Formula	Space group	Case	Method	Result	lab value
C2N5Ti6V	R3m	(0001) biaxial strain, ε = +1.5%	PBEsol	length of lattice vector a 3.027 Å; c lattice constant 50.49 Å; calculated density 5.373 g/cc; average nearest-neighbor distance 2.107 Å; min. V–1NN distance 2.066 Å; maximum first-shell V–neighbour separation r_max 2.107 Å	-
HoIn4Mn	Pmma	-	PBE	length of lattice vector a 8.644 Å; unit cell dimension b 4.288 Å; c lattice constant 7.481 Å	-
ordered ZnS0.8Se0.2	R3m	at a pressure of 12 GPa	PBEsol	length of lattice vector a 3.670 Å; c lattice constant 45.22 Å; calculated density 5.043 g/cc; average nearest-neighbor distance 2.240 Å; min. S–1NN distance 2.221 Å; maximum first-shell S–neighbour separation r_max 2.240 Å	-
Mg2O2PSc	I4/mmm	at a pressure of 4 GPa	PBEsol	length of lattice vector a 3.812 Å; c lattice constant 10.75 Å; calculated density 3.327 g/cc; average nearest-neighbor distance 2.129 Å	-
CsCuO2	Cmcm	-	PBEsol	length of lattice vector a 5.260 Å; unit cell dimension b 11.99 Å; c lattice constant 5.451 Å; calculated density 4.415 g/cc; average nearest-neighbor distance 2.097 Å; min. O–1NN distance 1.826 Å	a = 5.22, b = 12.19, c = 5.43 Å (diffraction, on the paper's own axes)
C2Ge3S2	P3	(0001) biaxial strain, ε = +2%	r²SCAN	length of lattice vector a 9.949 Å; c lattice constant 3.307 Å; calculated density 3.585 g/cc; average nearest-neighbor distance 1.976 Å; min. S–1NN distance 2.210 Å; maximum first-shell S–neighbour separation r_max 2.352 Å	-
chalcopyrite CuGaSe2	I-42d	+1.5% biaxial strain in the (001) plane	PBE	length of lattice vector a 5.757 Å; c lattice constant 11.07 Å; calculated density 5.272 g/cc; average nearest-neighbor distance 2.453 Å; min. Ga–1NN distance 2.479 Å; maximum first-shell Ga–neighbour separation r_max 2.479 Å	unstrained CuGaSe2 (chalcopyrite, I-42d): a = 5.612 Å, density = 5.56 g/cm³
CoFe2Zn10	Fmm2	-	PBE	length of lattice vector a 12.67 Å; unit cell dimension b 12.76 Å; c lattice constant 8.979 Å	-
Al2Ta	P6222	at a pressure of 4 GPa	PBEsol	length of lattice vector a 4.921 Å; c lattice constant 6.873 Å; calculated density 8.118 g/cc; average nearest-neighbor distance 2.685 Å; min. Ta–1NN distance 2.685 Å; maximum first-shell Ta–neighbour separation r_max 2.862 Å	-
PtSe4Sn	-	two-dimensional crystal	PBEsol	length of lattice vector a 3.756 Å; unit cell dimension b 6.491 Å; average nearest-neighbor distance 2.538 Å; distance between the outermost atomic planes 2.998 Å; min. Se–1NN distance 2.508 Å; maximum first-shell Se–neighbour separation r_max 2.702 Å	-
NbO5Ta	P2/m	-	PBEsol	length of lattice vector a 3.911 Å; unit cell dimension b 3.830 Å; c lattice constant 12.93 Å; calculated density 6.069 g/cc; average nearest-neighbor distance 1.879 Å; angle β between the conventional lattice vectors a and c 90.52 °	-
MgZn5O6	P-3m1	-1% uniaxial strain along [11-20]	PBE	length of lattice vector a 3.060 Å; c lattice constant 15.00 Å; calculated density 6.150 g/cc; average nearest-neighbor distance 2.147 Å; min. O–1NN distance 2.119 Å; maximum first-shell O–neighbour separation r_max 2.197 Å	-